Calculated properties

| Formula | Symmetry | Case | Method | Remark | Result | experimental value |
|---|---|---|---|---|---|---|
| transition state in the aqueous cleavage of the Y-O bond of Y(OH)2(H2O)-OY(OH)2(H2O) (a cluster model of Y2O3) by water | - | 3 further explicit waters, in pure water, hydrolysis; at this point: Y-O breaks | B3LYP-D4/C-PCM | - | internuclear distance of the scissile Y–O bond to the leaving group 3.300 angstrom; imaginary-mode frequency νi (magnitude) 85 cm⁻¹ | - |
| bare TiN(100) slab | - | reaction imidazole → N2C3H3* + H* (by N-H scission, with the H going to the surface's N), simulation cell cross-section 1.16 nm² | optB88-vdW//r2SCAN+rVV10 | not checked against measurements | final-state energy with products adsorbed, relative to reactants at infinite separation -0.66 eV | - |
| AlN(10-10) with each surface Al terminated by one F and each surface N by one H | - | etch step *NH + HF(g) → F (on 1 Al) + *NH-H (HF splitting its H-F bond), supercell cross-section 0.93 nm² | r2SCAN+rVV10 | - | theoretical band gap of the thin slab before the reaction step, including surface states 5.27 eV; theoretical gap between the highest occupied and lowest unoccupied levels of the thin slab at the TS, including surface states 5.27 eV | - |
| slab model of the tetragonal HfO2 (100) surface (P42/nmc, free-standing, 8 cation layers) | - | lattice allowed to relax in the film plane, areas evaluated as cut, nothing adsorbed, axes of the 3.6 × 3.6 × 5.2 Å cell | one-shot HSE06 on r2SCAN+rVV10 orbitals and geometries | not checked against measurements | total energy of the corresponding bulk phase relative to the bulk m-phase (P21/c) 155.5 meV per cation | - |
| H-covered diamond(001)-2×1 | - | reaction H(g) + H* → H2(g) (abstraction by a radical) at a surface C atom, periodic surface cell, 1.01 nm² | ωB97M-V//r2SCAN+rVV10 with a CCSD(T) cluster correction | not checked against measurements | adsorption energy of the reactant before it reacts (negative values mean binding) 0.04 eV; energy change on going from the separated reactants to the separated products 0.10 eV; reaction energy from separated reactants to adsorbed products, before desorption 0.02 eV; desorption energy of the gaseous product 0.07 eV | - |
| first intermediate in the aqueous cleavage of the Si-Si bond of Si(SiH3)F2-SiH3 (a cluster model of silicon) by water (helped by ethylenediamine) | - | 3 further explicit waters, etchant at 1 mol/L, associative path; at this point: adduct | B3LYP-D4/C-PCM | - | Si-Si bond distance (bond to the leaving group) 2.362 angstrom; silicon–oxygen distance in the new bond 1.675 angstrom; angle between the newly formed bond and the leaving-group bond 120 deg | - |
| TiNi2Cu | Pmmn | (110) top surface, current in that plane and perpendicular to [001], single crystal with fully diffuse surfaces, with the a axis shorter than b | r2SCAN + a Boltzmann size-effect model | not checked against measurements; its bulk resistivity comes from a calculation that missed its lab check | electrical resistivity as a 5 nm thin film at 295 K 20.2 μΩ cm; electrical resistivity as a 10 nm thin film at 295 K 15.9 μΩ cm; electrical resistivity as a 20 nm thin film at 295 K 13.7 μΩ cm | - |
| oxygen vacancy (V_O) close to the interface between amorphous HfO2 and amorphous SiO2 | - | 0.3 Å into the amorphous HfO2 from interface 1, total charge +2, reaction: H in the O vacancy + H on a nearby anion → the vacancy + H2 | hybrid DFT (HSE06) | one path at one site in one model; may include a change elsewhere in the stack; not checked against measurements | activation barrier in the forward direction 2.03 eV; back-reaction barrier, Eb,rev 1.65 eV; ΔE_rxn 0.39 eV | - |
| near-interface Si dangling bond with three Si back-bonds at Al2O3/Si(001) | - | 0.9 Å into the Si from interface 1, the upper (001) face of Si against Al2O3, total charge +1, reaction: Si-H + H in a bond of the channel → bare Si + H2 | HISS | one path at one site in one model; an end point may not be fully relaxed; the path dips below its start; the same calculation in HSE06 missed its lab check | relative energy of the initial configuration (zero: isolated neutral dangling bond + gaseous H2 + hole at the top of the Si valence band) -0.31 eV | - |
| polar orthorhombic (Pca21) Hf0.75Zr0.25O2 with Ga on 6.25% of the cation sites and compensating vacancies on 1.56% of the O sites | - | stress-free, one quasi-random Hf23Zr7Ga2O63 cell, single domain, axis 1 the long one and 3 along the polarization as counted from fluorite | DFT-LDA | not checked against measurements | piezoelectric coefficient e33 -1.30 C/m2; piezoelectric coefficient e31 -1.12 C/m2; piezoelectric coefficient e32 -1.42 C/m2; piezoelectric coefficient e15 -0.19 C/m2; piezoelectric coefficient e24 0.88 C/m2 | - |
| Mg-doped wurtzite ZnO with Mg on 50% of cation sites | - | (0001) thin film under 0% biaxial strain, one quasirandom Zn24Mg24O48 supercell, monodomain state | DFT (r2SCAN) | not checked against measurements | piezoelectric coefficient e33 1.48 C/m2; piezoelectric coefficient e31 -0.64 C/m2; piezoelectric coefficient e15 -0.45 C/m2; effective piezoelectric stress coefficient e31,f of a clamped film -1.47 C/m2 | - |
| dried a-SiO2 substrate with strained Si exposed at the surface and free OH at 1.4 groups/nm² | - | tricarbonyl(trimethylenemethane)ruthenium adsorbed on a full inhibitor layer of aniline (bound by aniline → C6H6N* + H*; 1.4 per nm²), less one molecule per cell,, simulation cell cross-section 1.45 nm² | transition-state theory on ωB97M-V//r2SCAN+rVV10 | not checked against measurements; one patch of a glass that a learned potential made; the slab has a lower form; with estimated vibrations | Arrhenius Ea for molecular desorption at 250 °C 0.60 eV; log10 of the rate constant for non-dissociative desorption in s⁻¹ at 150 °C 10.4; log10 of the rate constant for non-dissociative desorption in s⁻¹ at 250 °C 11.8; log10 of the rate constant for non-dissociative desorption in s⁻¹ at 350 °C 12.7 | - |
| dissociation of adsorbed Al(CH3CH(CH2)CH3)3F into adsorbed Al(CH3CH(CH2)CH3)3 and F on Al-terminated Al3Ti(110) | - | - | harmonic transition-state theory on optB88-vdW//rev-vdW-DF2 | the same calculation in rev-vdW-DF2 missed its lab check on barriers; only an estimate, as no saddle converged | lg(k_fwd/s⁻¹) at 200 °C 4.8; lg(k_fwd/s⁻¹) at 300 °C 6.3; lg(k_fwd/s⁻¹) at 400 °C 7.4; log₁₀(k_−1/s⁻¹), reverse step, per site with θ = 1 for each reacting adsorbate, T = 300 °C 12.5 | - |
| BMe3 adsorbed on bare Ir(111) | - | coverage 0.98 per nm², reacted: split into BC2H6 (on Ir) and CH3 (on Ir), 1 B-C bond opened | rev-vdW-DF2 | the same calculation in r2SCAN+rVV10 missed its lab check; other products may be lower | reactive adsorption energy from the gas (negative if exothermic) -0.67 eV | - |
| Si vacancy near the interface of SiO2 on 4H-SiC(11-20) | - | in 4H-SiC, 5.3 Å from interface 2, site coordinated by 4 C | hybrid DFT (HSE06) | one site in one model; one charge is only metastable; this method missed its lab check | defect level (-3/-4) above EV of 4H-SiC 3.31 eV; -3/-4 ionization level below the CBM of 4H-SiC -0.18 eV; trap energy ET − EV for the -3/-4 transition, with respect to the a-SiO2 valence band 5.44 eV; trap depth below the conduction band of amorphous SiO2, -3/-4 transition 2.03 eV | - |
| gas-phase dissociative ionization e⁻ + Sn(OtBu) → Sn⁺ + OtBu + 2 e⁻ | - | - | PBE0-D3(BJ)//ωB97X-D3(BJ) | not checked against measurements | thermochemical threshold Eth(0 K) 10.28 eV | - |
| nitrogen substituting for oxygen in amorphous indium zinc oxide with In:Zn = 2:1 | - | O site with original O–In bond lengths of 2.05, 2.10, 2.20 and 2.34 Å, EF at the CBM, referenced to ½N2 and ½O2 | HSE06 (relaxed in HSE06) | a learned potential made the glass; not checked against measurements, and a related check on crystals missed; one site in one model | charged-state formation energy (q = +1) 4.70 eV; charged-state formation energy (q = 0) 5.15 eV; charged-state formation energy (q = -1) 5.21 eV | - |
| cubic gallium antimonide (GaSb) | F-43m, #216 | In substituting for Ga at the (110) antiphase boundary, charge q = 0, vs. the same site in the bulk crystal | HSE06 on r2SCAN geometries (VASP) | not checked against measurements | relative energy of the site adjacent to 1 Ga and 3 Sb atoms at a distance of 1.0 Å from the middle of the fault 0.069 eV; site energy ΔE for 4-fold Sb coordination, 3.3 Å from the central plane of the planar defect -0.004 eV | - |
| Ti-doped polar orthorhombic ZrO2 (Pca2₁) with Ti on 12.5% of cation sites | - | (001)-oriented film, ε = +2% (biaxial), one Zr28Ti4O64 special quasirandom structure, monodomain, x1 along the long cell axis, x3 along P referenced to fluorite | DFT (PBEsol) | not checked against measurements | elastic stiffness coefficient c11 (Voigt notation) 116 GPa; elastic stiffness coefficient c22 (Voigt notation) 290 GPa; elastic stiffness coefficient c33 (Voigt notation) 311 GPa; elastic stiffness coefficient c23 (Voigt notation) 79 GPa; elastic stiffness coefficient c13 (Voigt notation) 20 GPa; elastic stiffness coefficient c12 (Voigt notation) 1 GPa | - |
| gas-phase electron-impact dissociative ionization CHF2 + e⁻ → H⁺ + CF2 + 2e⁻ | - | - | CCSD(T)//ωB97X-D3(BJ) | not checked against measurements | thermochemical threshold Eth(0 K) 16.26 eV | - |
| Ag | Fm-3m | intrinsic stacking fault on (111), under 3% tensile strain along the plane's normal, counting the work against that constant stress | RPBE on r2SCAN geometries | not checked against measurements | fault energy per unit area 5.8 mJ/m² | - |
| MoH2Cp2/purge/O3/purge/H2/purge recipe for thermal ALD of Mo on Mo(110) | - | doses: 10 Pa for 2 s then 100 Pa for 10 s then 100 Pa for 10 s, with 5 s purges | a mean-field microkinetic model on r2SCAN+rVV10//rev-vdW-DF2 (worse than guessing on published processes) | this model missed its lab check; the model has no sink for the precursor's carbon, so any that stays limits growth; saturation is unsure, as dense layers rebuild the surface; no growth of Mo, with solid MoO2 favoured; that may be false, as this functional puts deposition too far uphill; a gap in growth may be false, as a full layer can jam in the model | net Mo gain per ALD cycle at a substrate temperature of 200 °C 0.00 atoms/nm² | - |
| interstitial hydrogen in amorphous indium gallium zinc oxide (In:Ga:Zn = 1:4:1) | - | charge -1, H coordinated by 2 Ga (1.66 Å, 1.76 Å), nearest-neighbour O of H at 2.27 Å | DFT (r2SCAN) | a learned potential made the glass; this method's wavenumbers just missed their lab check | wavenumber of the stiffest harmonic H mode 1763 cm⁻¹; Bader charge on H -0.47 e | - |
| bulk Cu crystal | Fm-3m | etch reaction Cu(s) + 2 HCl(g) + NH3(g) → CuCl2(NH3)(g) + H2(g) | r2SCAN+rVV10 | - | ΔE_rxn per atom removed (overall reaction) 0.16 eV | - |
| clean Co(0001) | - | reaction Ru(EtCp)(NC4H4) → C11H12NRu* + H* (by C-H scission; Ru(EtCp)(NC4H4) = (ethylcyclopentadienyl)(pyrrolyl)ruthenium), simulation cell cross-section 0.84 nm² | r2SCAN+rVV10 | crowded by its periodic images | dTS(C–H) of the bond cleaved in the reaction 1.69 angstrom; lower bound on the magnitude of the imaginary vibrational frequency at the transition state 982 cm⁻¹ | - |
| surface reaction SiCl2I2(a) → SiClI2(a) + Cl(a) on the Si termination of TiSi(210) (unit cell axes b < c < a) | - | - | rev-vdW-DF2 | this method missed its lab check; it probably has a faster way to split; no saddle was found on the path | energy of the highest point on the proposed path relative to the gas-phase reactant -1.90 eV | - |
| gas-phase dissociation InMe2(SH) → InMe2 + SH | - | - | ωB97M-V//ωB97X-D3(BJ) | not checked against measurements | bond dissociation energy (BDE) at 0 K 3.43 eV | - |
| otherwise clean Si(001)-2×1 with one P atom occupying the closest equivalent top site that is not bonded to the site | - | reaction SiH2Cl* → SiHCl* + H* (decomposition of an adsorbed fragment; the group's H moves to a surface Si atom that is three or more bonds from its site, and its Si atom bonds to a surface Si atom that is two bonds from its site) at the two atoms of one dimer (Si-SiH2Cl and Si-Cl), periodic surface cell, 2.36 nm² | HSE06-D3(BJ)//r2SCAN+rVV10 | r2SCAN+rVV10 missed its lab check on barriers; a bare dimer is flat rather than buckled in some state; a lower path may exist; its electronic state is in doubt | Ea 1.03 eV; reverse barrier height Eb,rev 1.62 eV | - |
| clean W(110) | - | reaction toluidine → C7H8N* + H* (by N-H scission; toluidine = p-toluidine), simulation cell cross-section 1.13 nm² | optB88-vdW//r2SCAN+rVV10 | not checked against measurements | ΔEr for forming the adsorbed products from the non-interacting reactants, with the surface annealed -3.25 eV | - |
| (210)-oriented cubic Ni-Al compound NiAl surface | Pm-3m, #221 | outer planes as cut: Ni/Al/Ni/Al at depths of 0.0/0.6/1.3/1.9 Å | rev-vdW-DF2 | not checked against measurements | WF 4.8 eV | NiAl (CsCl structure (B2), Pm-3m): work function 4.81 eV ((110) face, photoemission low-energy cutoff) |
| near-interface Si dangling bond with three O back-bonds at SiO2/Si-strained Si0.5Ge0.5(001) | - | 3.6 Å into the amorphous SiO2 from interface 2, total charge 0, reaction: Si• + HCl → Si-Cl + H | DFT (r2SCAN) | one path at one site in one model; an end point may not be fully relaxed; not checked against measurements | activation barrier in the forward direction 0.36 eV; back-reaction barrier, Eb,rev 0.73 eV; ΔE_rxn -0.37 eV | - |
| monoclinic Ga2O3 | - | substitutional N on the O site (NO), 1×10²⁰ cm⁻³ defects in charge state -1 on the threefold O site adjoining two tetrahedrally coordinated Ga, excluding scattering by free carriers | HSE06 (partly with r2SCAN force constants) + T-matrix and Boltzmann transport | the same calculation in r2SCAN missed its lab check on dopants that give free carriers; the defect's scattering is probably a little low; the longest shear waves are probably too slow | average inverse relaxation time for phonon-defect scattering at 1 THz 0.049 ns⁻¹ | - |